With r2SCAN, we obtain for a neutral lithium-on-vanadium antisite defect in LiVO$_{2}$ [I4$_{1}$/amd, tetragonal] (32 atoms/cell) (remark: doubtful: the run may have ended in a false, metastable or unconverged electronic or spin state) an average DOS within approximately ±0.4 eV of the Fermi level of 0.409 states/eV per atom, a spin polarisation of the electronic states near the Fermi level of 4.22 %, a M$_{tot}$ per cell of 1.781 μB and a largest local magnetic moment (spin contribution) of 1.520 μB. With r2SCAN, we obtain for the (11-20) face of ScPo [P6$_{3}$/mmc, hexagonal] (4.0 Å thick) an average nearest-neighbor distance of 2.983 Å, a distance between the top and bottom atomic planes of the slab of 2.825 Å and a shortest nearest-neighbor distance of 2.983 Å. Calculations on the (10-10) surface of CaAg2Ga [R-3m] (7.8 Å film) with MACE-MPA-0 (machine-learned potential) yield a surface energy of 0.58 J m-2. Calculations on the neutral nickel vacancy in Ni$_{3}$AgIn$_{2}$ [P-6m2, hexagonal] (36 atoms per supercell, pure elements as reference) with r2SCAN yield a defect formation energy of 0.94 eV. Calculations on the (11-20) face of Pb$_{3}$CdTe$_{4}$ [R-3m, rhombohedral] (9.0 Å thick) with PBEsol yield an E$_{vac}$ − E$_{VBM}$ of 4.81 eV. With MS2, we obtain for a neutral Mo vacancy (site 1 of 2) in MoN [P63/mmc] (32-atom cell, N-rich) (remark: doubtful: it includes the strain energy of another functional's geometry) a defect formation energy of 0.55 eV. With HISS, we obtain for Y$_{4}$Cu$_{3}$Zn [P4/mmm, tetragonal] a calculated energy gap of 0.00 eV. Calculations on TiV$_{3}$C$_{2}$AsP [Cm, monoclinic] with PBEsol (remark: doubtful: the average over energy may be far from the value at the Fermi level itself, and can even change the other way) yield an average DOS within approximately ±0.4 eV of the Fermi level of 0.412 states/eV per atom. Calculations on HfZr5N5 [P-1] with r2SCAN+SOC yield an average DOS within approximately ±0.4 eV of the Fermi level of 0.367 states/eV per atom. With PBEsol+DMFT, we obtain for the (10-10) face of Mn$_{2}$ZnO$_{6}$ [P-31m, trigonal] (12.4 Å thick) a largest lasting magnetic moment of any d shell in the paramagnetic regime of 2.805 μB and a largest instantaneous d-electron local moment of 3.044 μB. With PET-MAD-S 1.6 (machine-learned potential), we obtain for Ti$_{4}$Hf$_{3}$C$_{3}$N$_{4}$ [I4mm, tetragonal] a compression modulus of 238 GPa. With PBEsol, we obtain for the (100) surface of Sr2Fe2OSe2F2 [I4/mmm] (8.0 Å film) a surface energy of 0.72 J m-2. Calculations on Pd$_{5}$Ag$_{4}$ [I4/mmm, tetragonal] with HSEsol yield an average DOS within approximately ±0.2 eV of the Fermi level of 0.367 states/eV per atom. Calculations on Ba2AuN [R3m] with PBEsol (remark: without LO-TO splitting) yield a highest Γ-point phonon frequency of 337 cm-1. With mBEEF, we obtain for a 2D sheet of AgBrCl [Cm, monoclinic] (3 monolayers) (remark: doubtful) a work function Φ of 6.71 eV. With r2SCAN+rVV10, we obtain for aluminum replacing nickel in RhNiP [P4/nmm, tetragonal] (substituted fraction x = 1/8) an average DOS within approximately ±0.4 eV of the Fermi level of 0.314 states/eV per atom. With PBEsol, we obtain for body-centered tetragonal In a volume of 25.5 Å^3/atom. Experimentally, it has a volume of 25.49 Å³/atom (diffraction). With PBEsol, we obtain for the (100) face of BaCoNiP$_{2}$ [I-4m2, tetragonal] (7.6 Å thick) a work function Φ of 3.71 eV. With TPSS, we obtain for the (010) face of IrSb$_{2}$ [P2$_{1}$/c, monoclinic] (9.8 Å thick) (remark: doubtful: it includes the strain energy of another functional's geometry) a surface energy of 1.12 J m-2. With SevenNet-0 (machine-learned potential), we obtain for KGaTe2 [I-42d] a formation energy per atom of -0.69 eV per atom. Calculations on a monoclinic Pb3SSeTe(100) slab [#12] (19.5 Å thick) with r2SCAN+rVV10 yield a CBM depth below vacuum of 3.92 eV. With LDA, we obtain for the (001) face of Au$_{2}$Ag$_{3}$ [Immm, orthorhombic] (7.2 Å thick) an average DOS within approximately ±0.2 eV of the Fermi level of 0.288 states/eV per atom. With PBEsol, we obtain for Zr$_{3}$AuC [Cmcm, orthorhombic] a compression modulus of 154 GPa. Calculations on lead replacing indium (4-fold site) in Ni$_{3}$In$_{7}$ [Im-3m, cubic] (substituted fraction x = 1/28) with HSEsol yield an average DOS within approximately ±0.4 eV of the Fermi level of 0.193 states/eV per atom. With r2SCAN, we obtain for IrCo$_{2}$Ag [R-3m, rhombohedral] a volume of 13.4 Å^3/atom. With PBEsol+D3(BJ), we obtain for the (100) surface of Ca2CdSb2 [Cmc21] (9.2 Å film) an E$_{vac}$ − E$_{VBM}$ of 4.10 eV. Calculations on antimony replacing molybdenum in NbMoCN [P-6m2, hexagonal] (substituted fraction x = 1/8) with PET-OMat-S (machine-learned potential) yield a substitution energy of 4.94 eV. Calculations on a sheet of Ga2TeSe with HSE06 yield a CBM depth below vacuum of 3.69 eV. With PBEsol, we obtain for the (10-10) face of Mg$_{3}$Y$_{3}$AgZn$_{2}$ [P-62m, hexagonal] (19.4 Å thick) an average DOS within approximately ±0.2 eV of the Fermi level of 1.048 states/eV per atom. Calculations on InAl4As2Sb3 [Cm] with HSE06 yield a cell length a of 14.11 Å, a b of 4.271 Å, a lattice parameter c of 10.48 Å, a mass density of 4.455 g/cm3, an average nearest-neighbor distance of 2.565 Å and a β (conventional cell) of 119.4 deg. With HSE06, we obtain for a neutral Te vacancy (site 1 of 4) in CdZn5Te6 [R3] (24-atom cell) an average displacement of first-nearest-neighbor atoms away from the defect site of -0.103 Å and a maximum host-atom displacement Δr$_{max}$ of 1.333 Å. Calculations on selenium replacing arsenic in B$_{4}$PAsSb$_{2}$ [Pmm2, orthorhombic] (substituted fraction x = 1/8) with HSE06 (remark: doubtful: it includes the strain energy of another functional's geometry) yield a substitution energy of 1.76 eV.